First-principles data

[PBE+D3(BJ)] MgZnO2 (R-3m), neutral Mg vacancy, 28-atom cell: net spin moment of the cell = 2 μB, largest spin moment on one atom = 0.196 μB
[GGA-PBEsol] BYNO, (110) surface slab, film thickness ~9 Å: calculated smallest direct gap = 2.391 eV
[GGA-PBEsol] CdMnTe2 (Cm), v_Te^0 defect (next to 1 Cd and 3 Mn), relative to the pure elements, supercell of 32 atoms: formation energy = 3.13 eV
[GGA-PBE] AlAsIn5Sb5 (P1): calculated band gap = 0.00 eV
[GGA-PBEsol] Bi2Th(100) slab (P4/nmm), 9.0 Å slab: work function = 4.58 eV
[PET-OMat-S (machine-learned potential)] 1T-titanium diselenide (P-3m1) (remark: doubtful: it includes the strain energy of another functional's geometry): formation energy = -1.08 eV/atom
[GGA-PBEsol] Be2CoMn(110) slab (Fm-3m), 5.6 Å slab: density of states within about 0.2 eV of the Fermi level = 0.668 states/eV per atom, spin polarisation near the Fermi level = -26.48 %, largest spin moment on one atom = 2.914 μB
[SCAN] indium(I) iodide(010) slab (Cmcm), 6.2 Å slab: calculated smallest direct gap = 2.570 eV
[GGA-PBEsol] SnGeSSe (R3m), (11-20) surface, 4.0 Å film: electron affinity = 3.78 eV
[PBE+D3] LaO (Fm-3m), (110) surface, 5.4 Å film (remark: doubtful: it includes the strain energy of another functional's geometry): surface energy = 1.64 J/m2
[GGA-PBEsol] TlTaS3 (Pnma), (010) surface, 6.9 Å film: calculated smallest direct gap = 1.759 eV [experimental value: bulk TlTaS3 (Pnma): optical gap = 0.78 eV (at an unstated temperature)]
[GGA-PBE] L10 NiCu (P4/mmm), (110) surface, 5.2 Å film: work function = 4.93 eV
[GGA-PBEsol] Cs3NbO8 (I-42m), neutral Cs vacancy (8-fold site), 48-atom cell, from the pure elements: formation energy = 3.65 eV
[LDA] rock salt lead selenide(110) slab (Fm-3m), 17.6 Å slab: electron affinity = 4.22 eV [experimental value: PbSe (Fm-3m): electron affinity = 4.2 eV]
[SCAN] Cd2Zn4S5Se (P3m1): calculated widest gap near the Fermi level = 1.069 eV, calculated gap between filled and empty levels = 1.069 eV
[BLYP] AsNiRh (P4/nmm), v_Rh^0 defect, 24-atom supercell: density of states within about 0.4 eV of the Fermi level = 0.354 states/eV per atom